First-principles data

compound; symmetry; system; measured; functional; remark; result
NaLa2O3H; Immm, orthorhombic; -; -; DFT (PBEsol); -; volume 14 Å³/atom
MgLa2CoO6; R-3; -0.8% uniaxial strain along [0001]; -; r2SCAN meta-GGA; -; "density of states within about 0.2 eV of the Fermi level 0.512 states/eV per atom; spin polarisation near the Fermi level -100 %; largest spin moment on one atom 0.764 μB"
intermetallic Sr4Ni3PdIn4; Pm, monoclinic; (010) in-plane biaxial strain of -1%; -; DFT (PBEsol); doubtful; energy relative to the unstrained cell 1.301 meV/atom
Ga8AsP3Sb4; C2, monoclinic; -; -; SOGGA11; -; calculated band gap 0.7 eV
Cd2Si2PAs3; C2; P1 order with 67% unlike pairs; -; PET-OMat-S (machine-learned potential); -; volume 24 Å³/atom
Pb3ZnS2Te2; P3m1, trigonal; -; -; DFT (PBEsol); -; volume 34 Å³/atom
cesium sodium arsenide (CsNa5As2); Immm, orthorhombic; -; -; DFT (PBEsol); -; bulk modulus 15 GPa
BaGe2; P-3m1; -; BaGe2 (I41/amd): volume = 27.93 Å³/atom (diffraction); DFT (PBEsol); -; volume 27 Å³/atom
hafnium molybdenum titanium oxide (Hf2Mo2TiO10); R3m, rhombohedral; -; -; TPSS; -; magnetic moment 0.3 μB/atom
tungsten sulfide tetrabromide (WSBr4); P-1, triclinic; at 1 GPa; -; DFT-LDA; -; electron effective mass 2.67 m_e
Sr4SeTe3; Cmmm; -; -; HSE06 hybrid DFT; -; calculated smallest direct gap 2.407 eV
magnesium telluride (MgTe); F-43m, cubic; [111] axis strained uniaxially by -1.5%; -; r2SCAN meta-GGA; -; "median energy of the optical transitions 5.541 eV; energy relative to the unstrained cell 1.152 meV/atom; uniaxial stress, positive in tension -0.738 GPa"
cadmium zinc lead oxide (CdZnPbO4); P2/m, monoclinic; in the unit cell of CdZnSnO4; -; r2SCAN meta-GGA; -; calculated smallest direct gap 0.595 eV
magnesium indium sulfide (MgIn2S3); P-3m1, trigonal; -; -; DFT-LDA; -; density of states within about 0.2 eV of the Fermi level 0.370 states/eV per atom
Ti2Co2SiGe; Pmc2_1, orthorhombic; Pmc21 configuration, 67% heteroatomic pairs; -; HSE12s; -; density of states within about 0.4 eV of the Fermi level 0.473 states/eV per atom
L10 NiFe; P4/mmm, tetragonal; -; NiFe (alloy, Fm-3m): ordered moment = 2.6 μB (for Fe, neutron diffuse scattering); SCAN+rVV10; -; "density of states within about 0.2 eV of the Fermi level 0.574 states/eV per atom; mean Fermi velocity 5.513 10⁵ m/s; spin polarisation near the Fermi level -54.01 %; largest spin moment on one atom 2.862 μB"
indium aluminum selenide (InAlSe3); Cmc2_1, orthorhombic; (010) in-plane biaxial strain of +1.5%; -; rev-vdW-DF2; -; volume 26 Å³/atom
Ba2TlPCl2; P-6m2, hexagonal; -; -; DFT-LDA; without LO-TO splitting; highest zone-center phonon 252 cm-1
sodium yttrium chloride (Na3YCl6); R-3, rhombohedral; -; -; PET-OMAD-S+D3(BJ) (machine-learned potential); -; "elastic constant C44 13.10 GPa; Poisson's ratio (Hill average) 0.331; longitudinal speed of sound in a polycrystal 3.863 km/s; transverse speed of sound in a polycrystal 1.942 km/s; elastic Debye temperature 221.5 K"
intermetallic BaMgAg2Au3; C2, monoclinic; -; -; DFT-LDA; -; density of states within about 0.2 eV of the Fermi level 0.343 states/eV per atom
Hf3SSe2Te3; P3m1, trigonal; -; -; HSE06 hybrid DFT; doubtful: it includes the strain energy of another functional's geometry; formation energy -1.3 eV/atom
In6AlAs6Bi; R3m, rhombohedral; -; -; SevenNet-l3i5 (machine-learned potential); -; formation energy -0.2 eV/atom
intermetallic Ta4V5; I4/mmm, tetragonal; -; -; DFT (PBEsol); -; density of states within about 0.2 eV of the Fermi level 1.538 states/eV per atom
indium aluminum carbide (InAl2C); P6_3/mmc, hexagonal; at 4 GPa; -; OFR2; -; volume 14 Å³/atom